According to DFT (PBEsol), manganese iron carbide (MnFe3C4) (Pmm2) has a volume per atom of 8 A^3/atom.

According to rVV10, CTe$_2$ (P4$_2$/mnm) has a volume per atom of 35 A^3/atom.

According to r2SCAN meta-GGA, double perovskite MoZnBa$_2$O$_6$ has a volume per atom of 13 A^3/atom.

At the rev-vdW-DF2 level, AlSeCl (Pmmn) shows a volume per atom of 22 A^3/atom.

According to DFT (PBEsol), ZnCdO$_2$ (I4$_1$/amd) (P = 10 GPa) has a volume per atom of 11 A^3/atom.

According to DFT (PBEsol), GaAl$_2$LuN$_4$ (Cmmm) has a volume per atom of 10 A^3/atom.

At the r2SCAN meta-GGA level, Cd$_2$Mg$_2$CsAs$_3$ (P$\bar{4}$m2) shows a volume per atom of 27 A^3/atom.

At the DFT-LDA level, β-cristobalite SiO$_2$ (I$\bar{4}$2d) (-2.4% biaxial strain parallel to (100)) shows a volume per atom of 12 A^3/atom. Measurements on unstrained SiO2 (P3221) find a volume of 12.56 Å³/atom (diffraction).